Simulation summary

DFT (PBE) gives CdGeIn2O6 (P-6m2) (remark: doubtful) a d_min(Ge–first shell) of 1.802 Å.

Measurements on FePt (P4/mmm) find a net moment of 1.7 μB/atom. DFT (r2SCAN) predicts that FePt (Pm-3m) (remark: not the ground state) has a magnetic moment per atom of 1.8 μB per atom.

DFT (PBEsol) gives Al2GaInO6 (R3) (-1.2% uniaxial deformation along [0001]) an atomic volume of 10 A^3/atom.

DFT (PBE) gives YAH (yttrium monoaluminate) (remark: doubtful) an energy per atom referenced to the I4/mcm structure of 14.67 meV atom⁻¹.

LAK gives CoNi4Si10 (I4/m) (ε_biax = +1% in the (001) plane) a near-Fermi-level density of states (DOS, window half-width ≈ 0.4 eV) of 0.183 states/eV per atom.

revTPSS predicts that SnP3 (R-3m) (at 2 GPa) has a near-Fermi-level density of states (DOS, window half-width ≈ 0.2 eV) of 0.224 states/eV per atom.

SCAN gives Pd2Ni2GeSi3 (Pm) a near-Fermi-level density of states (DOS, window half-width ≈ 0.2 eV) of 0.308 states/eV per atom.

DFT-LDA gives TiMo (Cmmm) an atomic volume of 15 A^3/atom.